First-principles data

According to RPBE, ZnHfO3 (space group #167) (compare: mixture) has an electronic band gap from the Hammer–Hansen–Nørskov (RPBE) functional of 3.34 eV.

At the RPBE level, PbB2O4 (space group #60) (compare: mixture) shows an electronic band gap from the Hammer–Hansen–Nørskov (RPBE) functional of 3.37 eV.

At the RPBE level, La2MgSi2 (space group #127) (compare: mixture) shows an electronic band gap from the Hammer–Hansen–Nørskov (RPBE) functional of 0.00 eV.

According to RPBE, La3Al (space group #221) (compare: structure) has an electronic band gap from the Hammer–Hansen–Nørskov (RPBE) functional of 0.00 eV. Experimentally, it has a band gap of 0 eV (a metal, no gap).

At the RPBE level, Y6Ni23 (space group #225) (compare: mixture) shows an electronic band gap from the Hammer–Hansen–Nørskov (RPBE) functional of 0.00 eV.

According to RPBE, Li2In (space group #191) (compare: structure) has an electronic band gap from the Hammer–Hansen–Nørskov (RPBE) functional of 0.00 eV.

At the RPBE level, Nb2O5 (space group #62) (compare: structure) shows an electronic band gap from the Hammer–Hansen–Nørskov (RPBE) functional of 2.37 eV. In the lab, Nb2O5 (phase not stated) shows a band gap of 3.4 eV (approximate).

According to RPBE, CuNbSe2 (space group Pnnm) (compare: mixture) has an electronic band gap from the Hammer–Hansen–Nørskov (RPBE) functional of 0.00 eV.

According to RPBE, rock-salt HfN (space group #225) (compare: structure) has an electronic band gap from the Hammer–Hansen–Nørskov (RPBE) functional of 0.00 eV. In the lab, HfN (Fm-3m) shows a band gap of 0 eV (a metal, no gap).

According to RPBE, FeCoAs (space group #216) (compare: mixture) has an electronic band gap from the Hammer–Hansen–Nørskov (RPBE) functional of 0.00 eV.

At the RPBE level, SrZn2 (space group #74) (compare: elements) shows an electronic band gap from the Hammer–Hansen–Nørskov (RPBE) functional of 0.00 eV.

At the RPBE level, CaHf7S12 (space group C2/m) (compare: mixture) shows an electronic band gap from the Hammer–Hansen–Nørskov (RPBE) functional of 0.00 eV.